Calculated properties

We ran DFT (PBEsol) on YSiGeTaO8 (I-4) (remark: doubtful) and found that its m_e* is 2.09 mₑ. We ran HSE06@PBE on B2PN (Cm) and found that its calculated VBM–CBM gap is 1.94 eV. We ran DFT (r2SCAN) on Pt7Au (Fm-3m) and found that its density of states within about 0.4 eV of the Fermi energy is 1.193 states/eV per atom. When Si0.5Ge0.5 (alloy, amorphous) is measured, the optical gap is 1.43 eV (film, hydrogenated a-Si,Ge:H, about 50 at.% Ge, magnetron sputtered, Tauc plot). We ran HSE06@PBE on a neutral Ge-on-Si antisite (next to 1 Ge and 3 Si) in SiGe (P3m1) (24-atom cell) and found that its calculated largest energy gap near the Fermi level is 1.032 eV and its calculated HOMO-LUMO gap is 1.032 eV. We ran DFT (PBEsol) on the (001) cubic zirconium mononitride surface (6.8 Å thick layer) and found that its mean nearest-neighbour distance is 2.216 Å, its film thickness (nucleus to nucleus) is 4.708 Å and its minimum interatomic distance is 2.148 Å. When the (111) nickel surface (18.0 Å thick layer) is calculated with DFT (PBE), the density of states within about 0.2 eV of the Fermi energy is 1.664 states/eV per atom, the spin polarization P close to the Fermi level is -80.09 % and the largest single-site spin moment (m_max) is 0.721 μB. When the (100) GeHfO4 surface (Cmmm) (6.6 Å thick layer) is calculated with WC, the IP is 8.11 eV. We ran DFT (r2SCAN) on CaGeSi (R3m) and found that its atomic volume is 23.1 Å³/atom. When the (10-10) TiTaC2 surface (R-3m) (4.5 Å thick layer) is calculated with DFT (PBEsol), the surface formation energy is 4.46 J/m². When W0.5Mo0.5SSe (alloy, P63/mmc) is measured, the optical gap is 1.74 eV (nanostructure, UV-Vis absorbance). We ran r2SCAN+D3(BJ) on an ultrathin sheet of ordered W0.5Mo0.5SSe (Cm) (3L) and found that its calculated VBM–CBM gap is 0.34 eV. When the (110) surface of zinc-blende GaBi (F-43m) (9.0 Å film) is calculated with r2SCAN+rVV10 (remark: doubtful: it includes the strain energy of another functional's geometry), the surface formation energy is 0.51 J/m². When the (001) surface of rock-salt ScBi (Fm-3m) (14.9 Å film) is calculated with DFT (PBEsol), the electron work function is 4.21 eV. Measurements on SnO2 (P42/mnm) find a band gap of 3.7 eV (n-type). We ran DFT (PBE) on stannic oxide (P42/nmc) and found that its calculated largest energy gap near the Fermi level is 0.786 eV and its calculated HOMO-LUMO gap is 0.786 eV. When an ultrathin sheet of thallous oxide (R-3m) (2L) is calculated with DFT (LDA), the IP is 5.06 eV. When the (001) HfWO4 surface (P21/c) (5.1 Å thick layer) is calculated with DFT (PBE) (remark: doubtful: it includes the strain energy of another functional's geometry), the surface formation energy is 0.86 J/m². When a neutral Ga-on-Al antisite (Ga_Al) (site 1 of 2) in ordered Ga0.5Al0.5P (R3m) (-2.4% biaxial strain in the (0001) plane (cubic {111}), 32-atom supercell, referenced to the pure elements) is calculated with DFT (r2SCAN) (remark: doubtful: it includes the strain energy of another functional's geometry), the ΔE_f is 0.46 eV.